* Pb2HfTiO6 (lead hafnium titanium oxide) in Pmm2: HSE06 calculated smallest direct gap 3.657 eV
* CoP2O6 in P42/mnm: PBE+U largest spin moment on one atom 2.628 μB
* In3Sc2N5 in R-3m: PET-OMAD-S+D3(BJ) (machine-learned potential) elastic constant C44 96.94 GPa
* HfZrSnSe6 (hafnium zirconium tin selenide) in P3m1: PBE+D3(BJ) volume 24.8 Å³ per atom
* Fe-Co-Pd compound Fe5Co4Pd in P4/m, -2.4% axial strain in the [110] direction: PET-OMat-S (machine-learned potential) volume 12.0 Å³ per atom
* Ti-Zn compound TiZn2 in P63/mmc: BLYP density of states within about 0.4 eV of the Fermi level 0.762 states/eV per atom, spin polarisation near the Fermi level -13.33 %, largest spin moment on one atom 0.906 μB
* BaPbZr2O6 (barium lead zirconium oxide) in I4mm: PBEsol (remark: doubtful) hole mass (harmonic mean over directions) 1.095 m_e
* Ga2SeS, ultrathin sheet: r2SCAN+D3(BJ) energy of formation -0.70 eV per atom
* TiVO4 (titanium vanadium oxide) in I-4m2, +1% axial strain in the [001] direction: revTPSS net moment 0.17 μB per atom
* Mg3H4O5 in P-3m1, +2.4% uniaxial strain along [1-100], other dimensions held: PBE+D3(BJ) mean distance to the nearest neighbour 1.346 Å, shortest distance from O to its first shell of neighbours 0.969 Å, longest distance from O to its first shell of neighbours 2.208 Å
* VAlSe3 (vanadium aluminum selenide) in R32: PBE density of states within about 0.2 eV of the Fermi level 0.530 states/eV per atom, spin polarisation near the Fermi level 99.24 %, largest spin moment on one atom 2.378 μB
* Ag-Co-Sn compound Ag2CoSn in P4/nmm, +3.6% shear deformation between [001] and [110]: PET-OMAD-S (machine-learned potential) energy relative to the unstrained cell 2.418 meV/atom, shear stress 1.344 GPa
* NaNbO3 in Pnma: PBEsol volume 11.7 Å³ per atom [experiment: NaNbO3 (Pbcm): volume 11.88 Å³/atom (diffraction)]
* Cu2InGaO4 (copper indium gallium oxide) in P-3m1, (0001)-plane biaxial strain: -1.2%: MACE-MPA-0+D3(BJ) (machine-learned potential) (remark: without LO-TO splitting) top optical phonon 681 cm⁻¹
* W2Ti2SeSTe6 in Pm, (001)-plane biaxial strain: +0.75%: optB88-vdW calculated band gap 0.00 eV
* BaPbHf2O6 (barium lead hafnium oxide) in P4/mmm: LDA calculated smallest direct gap 3.508 eV
* Cr4CN3 in Pm-3m: MACE-MPA-0 (machine-learned potential) (remark: not the ground state) longitudinal speed of sound in a polycrystal 7.266 km/s, transverse speed of sound in a polycrystal 3.911 km/s, elastic Debye temperature 644.5 K
* PbGeO2 in Cm, P = 2 GPa: rev-vdW-DF2 lattice constant a 4.903 Å, lattice constant b 4.797 Å, lattice constant c 11.21 Å, density 7.867 g/cm³, mean distance to the nearest neighbour 2.005 Å, shortest distance from Ge to its first shell of neighbours 1.908 Å
* Pt-Al compound PtAl2 in I4/mmm, (001)-plane biaxial strain: -3%: PET-OMat-S (machine-learned potential) energy relative to the unstrained cell 22.99 meV/atom, mean in-plane stress, positive in tension -8.067 GPa
* In2Ga2P3Sb in Amm2: PBE lattice constant a 4.183 Å, lattice constant b 8.320 Å, lattice constant c 11.91 Å, density 4.678 g/cm³, mean distance to the nearest neighbour 2.497 Å, shortest distance from P to its first shell of neighbours 2.408 Å
* Re2S3Te in P3m1: r2SCAN net moment 0.14 μB per atom
* Ca2LuTaO6 in P4/mmm: r2SCAN+D3(BJ) energy of formation -3.23 eV per atom
* Na2H2OSe in Pm: PBE mean electron mass 0.34 electron masses
* Ti-W compound TiW in Pm-3m: r2SCAN volume 15.9 Å³ per atom